DFT results

Rb2KZrTeBrF4 in I4mm, #107; r2SCAN meta-GGA; atomic volume 28 Å3/atom
CoNi4Cu in Pmmm, #47; r2SCAN meta-GGA; atomic volume 11 Å3/atom
KTiCd5 in P21/m, #11; r2SCAN meta-GGA; atomic volume 28 Å3/atom
Ca5Cu6O12 in P2/c, #13; r2SCAN+U; atomic volume 12 Å3/atom; vs measured: volume 12.23 Å³/atom (diffraction)
Sc3AsSe6 in C2/m, #12; r2SCAN+rVV10; atomic volume 24 Å3/atom
MgB2C6 in P21/c, #14; r2SCAN meta-GGA; atomic volume 10 Å3/atom
Ca4HfAs4 in R3; r2SCAN meta-GGA; atomic volume 25 Å3/atom
FePdSnGeS4 in P21/c, no spin; r2SCAN+rVV10; atomic volume 18 Å3/atom
Nb5Co3 in P4/mmm, #123; r2SCAN meta-GGA; atomic volume 16 Å3/atom
Sc2Cr3Ge4 in Pnma, #62; GGA-PBEsol; atomic volume 15 Å3/atom
Y2Se3 in R-3c, #167; r2SCAN+rVV10; atomic volume 29 Å3/atom
Cu3SF in I-4; r2SCAN+rVV10; atomic volume 14 Å3/atom
Na5Co4O9 in C2/m, #12; r2SCAN+U; atomic volume 10 Å3/atom
Co2CuGe3 in P21, #4; r2SCAN meta-GGA; atomic volume 13 Å3/atom
CdPo in F-43m; r2SCAN meta-GGA; atomic volume 38 Å3/atom; vs measured: volume 37.01 Å³/atom (diffraction)
Ca2TiReO6 in P21/c, #14; r2SCAN meta-GGA; atomic volume 11 Å3/atom
Bi2SnTe5 in P1, #1; r2SCAN+rVV10; atomic volume 35 Å3/atom
CaBi2SiO6 in P1, #1; r2SCAN meta-GGA; atomic volume 14 Å3/atom
Ca3MoO5 in P21/c; r2SCAN meta-GGA; atomic volume 13 Å3/atom
Y10TiB16O3 in P-3m1, #164; GGA-PBEsol; atomic volume 12 Å3/atom
MnAs2 in Pnnm, #58; GGA-PBEsol; atomic volume 15 Å3/atom
Ag3RhHfO5 in P31m, #157; r2SCAN meta-GGA; atomic volume 14 Å3/atom
TiWSn2 in P-1; r2SCAN meta-GGA; atomic volume 20 Å3/atom
ZrCoNi2P in Cmce, #64; r2SCAN+rVV10; atomic volume 13 Å3/atom